Computed values

AlGaInAs$_{3}$ in P3m1, trigonal, (11$\bar{2}$0) surface, 6.1 Å film / DFT (LDA) / ionization potential (IP) 5.31 eV
Sb$_{2}$Se$_{3}$ (antimony selenide) in Pnma, orthorhombic, freestanding sheet, 3 layers / DFT (LDA) / ionization potential (IP) 5.21 eV; vs experiment: Sb2Se3 (orthorhombic, Pbnm setting, Pnma): ionisation energy = 5.13 eV ((100) face, XPS valence band edge and secondary electron cut-off)
GaIn$_{4}$P$_{2}$As$_{3}$ in R3m, rhombohedral / PET-OMat-S (machine-learned potential) / B$_{0}$ 53 GPa
PtZrSi$_{2}$ in Pmc2$_{1}$, orthorhombic, (010) surface, 20.8 Å film / DFT (r2SCAN) / work function 3.04 eV
AlNaGe in P4/nmm, tetragonal, (100) surface, 10.5 Å film / DFT (PBEsol) / work function 3.54 eV
Sc3InGa2Al2O12 in R3 / MACE-MPA-0+D3(BJ) (machine-learned potential) / stiffness matrix element C44 84.95 GPa / highest Γ-point phonon frequency of the simulation cell 699.7 cm^-1 / mixing enthalpy with respect to R3 In$_{2}$GaAlO$_{6}$ and R3 Sc$_{2}$GaAlO$_{6}$ 4.890 meV/atom / polycrystalline Poisson's ratio ν (Hill average) 0.285 / longitudinal acoustic velocity (polycrystalline average) 7.619 km/s / transverse elastic wave velocity in the polycrystal 4.176 km/s
NbTaHf$_{2}$C$_{4}$ in P4/mmm, tetragonal, (110) surface, 9.1 Å film / DFT (PBE) / work function 3.47 eV
hexagonal gallium telluride in P6$_{3}$/mmc, hexagonal, freestanding sheet, 1 layer / DFT (LDA) / EA 3.97 eV
tetragonal LiH$_{2}$N, neutral native H interstitial (H$_{\mathrm{i}}$), 64-atom cell, from the pure elements / PET-OMat-S+D3(BJ) (machine-learned potential) / defect formation energy 0.42 eV
PtCrTe$_{4}$ in P$\bar{3}$m1, trigonal, (10$\bar{1}$0) surface, 13.7 Å film / DFT (PBEsol) / mean nearest-neighbour (NN) spacing 2.631 Å / extent of the slab's atomic coordinates along the surface normal 12.61 Å / minimum nearest-neighbour distance 2.563 Å
CdZnTe2 in P3m1, (11-20) surface, 4.4 Å film / DFT (PBE) / ionization potential (IP) 5.54 eV
ZnAg11Sb4 in Fmm2 / DFT (PBEsol) / a 9.180 Å / cell parameter along the b axis 12.87 Å / c 10.20 Å
Ag (silver), substitutional Fe (Fe$_{\mathrm{Ag}}$), 1 in 27 / PET-OMat-S (machine-learned potential) / substitutional energy 1.31 eV
AgCo$_{2}$Ir in Pmmm, orthorhombic, (110) surface, 8.5 Å film / DFT (PBE) / DOS near E$_{F}$ (about ±0.2 eV) 1.254 states/eV per atom / near-E$_{F}$ spin polarization -41.00 % / largest local spin magnetic moment μ$_{spin}$ 1.738 μB
AlGa$_{3}$Sb$_{4}$ in Cm, monoclinic, (010) surface, 4.3 Å film / PBE+D4 / ionization potential (IP) 4.87 eV
2H-WSSe, freestanding sheet, 3 layers / r2SCAN+D3(BJ) / cleavage energy 0.54 J/m^2
TiNbCN in I-4m2, neutral C vacancy (next to 2 Nb and 4 Ti), 32-atom cell / PBE+D2 / DOS near E$_{F}$ (about ±0.4 eV) 0.405 states/eV per atom
ZrHfC$_{2}$ in P4/mmm, tetragonal, (110) surface, 7.0 Å film / DFT (PBE) / DOS near E$_{F}$ (about ±0.2 eV) 0.164 states/eV per atom
Si2COS in Cc, neutral O vacancy, 30-atom cell, from the pure elements / r2SCAN+rVV10 (remark: doubtful: it includes the strain energy of another functional's geometry) / defect formation energy 5.43 eV
Al$_{4}$InCuS$_{8}$ in R3m, rhombohedral, neutral missing S atom (v$_{\mathrm{S}}$) (next to 3 Al and 1 In), 28-atom cell, from the pure elements / DFT (PBE) / defect formation energy 2.81 eV
HfZrO$_{4}$ (HZO) in P2$_{1}$, monoclinic, (001) surface, 5.3 Å film / DFT (PBE) / mean nearest-neighbour (NN) spacing 1.982 Å / extent of the slab's atomic coordinates along the surface normal 4.597 Å / minimum nearest-neighbour distance 1.917 Å
InBi$_{2}$SbTe$_{6}$ in Pm, monoclinic, freestanding sheet, 2 layers / PBE+D3(BJ) (remark: doubtful) / ionization potential (IP) 5.14 eV
SnGeBi$_{4}$Te$_{8}$ in C2/m, monoclinic / hybrid DFT (HSE06) / theoretical smallest valence-to-conduction band gap at the same k-point 0.769 eV
monoclinic ordered MoS0.5Se0.5Te in Cm, V_Te⁰ center (site 4 of 4), 24-atom cell, chemical potentials of the pure elements / DFT (PBE) (remark: doubtful: it includes the strain energy of another functional's geometry) / defect formation energy 2.55 eV